First-principles data

ordered Sn₀.₀₆₂₅Si₀.₂₅Ge₀.₆₈₇₅ in Pm by r²SCAN+rVV10 → cell volume per atom 22.7 Å³ per atom
BaNiS₂ in P4/nmm, (100) surface, 4.3 Å thick film by PBEsol → surface energy σ 0.68 J/m^2
wurtzite AlAs in P63mc, (10-10) surface, 6.9 Å film by PBEsol → electron affinity 3.91 eV; vs experiment: AlAs (zincblende, F-43m): electron affinity 3.5 eV (298 K)
MoSTe in P3m1, sheet, 1L by PBE+D3(BJ) → ⟨dNN⟩ 2.517 Å, thickness between the outermost atoms 3.389 Å, length of lattice vector a 3.321 Å
In₇Te₁₀ in R32 by r²SCAN → computed largest Eg near the Fermi energy 1.348 eV, computed electronic gap between occupied and empty levels 1.348 eV
NiMn in R3̄m, (101̄0) surface, 6.3 Å thick film by r²SCAN (remark: doubtful) → computed VBM–CBM gap 0.00 eV; vs experiment: bulk NiMn (L1_0, P4/mmm): band gap 0 eV (a metal, no gap)
Pb5Se4Te in C2/m, (100) surface, 12.6 Å film by WC (remark: doubtful: it includes the strain energy of another functional's geometry) → surface energy σ 0.49 J/m^2
NaLiAl2O4 in Pc, Zn substituting for Li, 1 in 4 by PET-MAD-S 1.6 (machine-learned potential) → energy of substitution 3.38 eV
ordered Zr₀.₅Ti₀.₅O₂ in C2 by PBE (remark: doubtful: it includes the strain energy of another functional's geometry) → E_f -3.19 eV per atom; vs experiment: ZrTiO4 (Pbcn): formation enthalpy -2024.1 kJ/mol (298 K)
WMoSe₃Te in P3m1, As substituting for Te, 1/4 substitution by rev-vdW-DF2 → computed largest Eg near the Fermi energy 0.682 eV, computed electronic gap between occupied and empty levels 0.000 eV
VSnSe₄ in P2/m by PBE+D3(BJ) → density of states N(E) averaged over approximately EF ± 0.2 eV 0.558 states/eV per atom, spin polarisation of the electronic states near the Fermi level 48.09 %, highest spin magnetic moment among all atomic sites 0.931 μ_B
Ga₃Se₂S in Cm by HSE06@PBE → computed smallest direct gap 1.735 eV
AlIn₅WO₁₂ in P1 by PBE → hole conductivity effective mass (directional harmonic mean) 3.352 m_0, ΔE_mix vs. R3̄ In₆WO₁₂ and R3̄ Al₆WO₁₂ 15.03 meV/atom
ordered Sn₀.₅Si₀.₅O₂, (010) film, t_film ≈ 9 Å, surface ∥ parent {100}_tet, S replacing the outermost O by HSE06 → ionization potential 5.99 eV
cubic gallium(III) phosphide, (110) surface, 11.7 Å thick film by r²SCAN → ionization potential 5.58 eV; vs experiment: ionisation energy 6.01 eV ((110) face)
Cs₂SnBr₃I₃ in Fmm2 by PBE → length of lattice vector a 11.60 Å, b lattice parameter 11.72 Å, c 11.77 Å